Calculations on WZ indium phosphide with r2SCAN+D4 (remark: without LO-TO splitting) yield an ω$_{max}$(Γ) of 336 cm-1. Experimentally, InP (zinc blende (B3), F-43m) has a highest zone-centre phonon of 306.9 cm⁻¹ (confocal micro-Raman).

With LDA, we obtain for S1 Te1 Zn2 in P3m1 (remark: without LO-TO splitting) an ω$_{max}$(Γ) of 312 cm-1.

With MACE-MPA-0 (machine-learned potential), we obtain for MnPC in Pmm2 (remark: without LO-TO splitting) an ω$_{max}$(Γ) of 431 cm-1.

With GGA-PBEsol, we obtain for Al$_2$Ta intermetallic in P6/mmm (remark: without LO-TO splitting) an ω$_{max}$(Γ) of 381 cm-1.

Calculations on zinc-blende boron phosphide (biaxially strained by +0.75% in the (001) plane) with PET-OMat-S (machine-learned potential) (remark: without LO-TO splitting) yield an ω$_{max}$(Γ) of 791 cm-1. In the lab, unstrained BP (zinc blende, F-43m) shows a highest zone-centre phonon of 794 cm⁻¹ (300 K, Raman scattering).

Calculations on alpha-cesium tin bromide (uniaxial strain ∥ [110]: -2%) with PET-OMat-S (machine-learned potential) (remark: without LO-TO splitting) yield an ω$_{max}$(Γ) of 55 cm-1.

With GFN1-xTB (tight binding), we obtain for Ga3AlAs4 in I-42m (+1.5% biaxial strain in the (100) plane) (remark: without LO-TO splitting) an ω$_{max}$(Γ) of 315 cm-1.

Calculations on the gallium niobium carbide GaNbC$_2$ in P6$_3$mc ((11$\bar{2}$0)-plane biaxial strain: +3%, cell clamped out of plane) with MACE-MPA-0 (machine-learned potential) (remark: doubtful: it relaxed to a cell whose proportions differ from the given one's by over 8%; without LO-TO splitting) yield an ω$_{max}$(Γ) of 474 cm-1.

Calculations on MnAg$_3$ intermetallic in Cmmm with PET-OMat-S (machine-learned potential) (remark: not the ground state; without LO-TO splitting) yield an ω$_{max}$(Γ) of 177 cm-1.

Calculations on a sheet of WSSe (+0.75% biaxial strain in its plane) with Stillinger-Weber (force field) (remark: without LO-TO splitting) yield an ω$_{max}$(Γ) of 483 cm-1.

With GFN1-xTB (tight binding), we obtain for SiGe in Pm (-3% uniaxial strain along [001], other dimensions held) (remark: without LO-TO splitting) an ω$_{max}$(Γ) of 457 cm-1. When Si0.5Ge0.5 (diamond-type random alloy, Fd-3m) is measured, the highest zone-centre phonon is 490 cm⁻¹ (film, 300 K, Raman scattering).

Calculations on the indium aluminum oxide InAlO$_3$ in R32 with MACE-MPA-0+D3(BJ) (machine-learned potential) (remark: without LO-TO splitting) yield an ω$_{max}$(Γ) of 672 cm-1.

Calculations on an ultrathin sheet of iron tantalum selenide FeTaSe$_4$ (uniaxially strained by +3.6% along a shortest lattice vector, transverse dimensions unchanged) with GGA-PBE (remark: without LO-TO splitting) yield an ω$_{max}$(Γ) of 304 cm-1.

With MACE-MPA-0 (machine-learned potential), we obtain for the tungsten vanadium oxide WVO$_4$ in P2/c (remark: without LO-TO splitting) an ω$_{max}$(Γ) of 680 cm-1.

Calculations on Ta2Mo2O11 in R-3m (at 4 GPa) with MACE-MPA-0+D3(BJ) (machine-learned potential) (remark: without LO-TO splitting) yield an ω$_{max}$(Γ) of 1039 cm-1.

Calculations on NiSc in Pm-3m with MACE-MPA-0 (machine-learned potential) (remark: without LO-TO splitting) yield an ω$_{max}$(Γ) of 171 cm-1.

Calculations on cinnabar cadmium telluride in P3$_1$21 with GGA-PBEsol (remark: without LO-TO splitting) yield an ω$_{max}$(Γ) of 170 cm-1. When CdTe (F-43m) is measured, the highest zone-centre phonon is 141 cm⁻¹ (Raman scattering).

Calculations on K2O6BrCl in Cm with SevenNet-l3i5 (machine-learned potential) (remark: without LO-TO splitting) yield an ω$_{max}$(Γ) of 882 cm-1.

With MACE-MPA-0+D3(BJ) (machine-learned potential), we obtain for the cadmium tin zinc oxide Cd$_2$SnZnO$_4$ in Pm (remark: without LO-TO splitting) an ω$_{max}$(Γ) of 505 cm-1.

With PET-OMat-S+D3(BJ) (machine-learned potential), we obtain for B3 Ga1 N3 P1 in Pmm2 (remark: without LO-TO splitting) an ω$_{max}$(Γ) of 1306 cm-1.

Calculations on the lanthanum aluminum gallium sulfide LaAlGa$_2$S$_6$ in P4/mmm with SevenNet-l3i5 (machine-learned potential) (remark: without LO-TO splitting) yield an ω$_{max}$(Γ) of 366 cm-1.

With PBE+D3(BJ), we obtain for In4 S2 Se1 Te1 in P3m1 (remark: without LO-TO splitting) an ω$_{max}$(Γ) of 263 cm-1.

Calculations on InBAlN3 in P21 with GGA-PBEsol (remark: without LO-TO splitting) yield an ω$_{max}$(Γ) of 890 cm-1.

Calculations on R8 Si in R-3 with Stillinger-Weber (force field) (remark: without LO-TO splitting) yield an ω$_{max}$(Γ) of 539 cm-1. Experiment gives Si (diamond, Fd-3m) a highest zone-centre phonon of 520.2 cm⁻¹ (single crystal, 298 K, Raman scattering).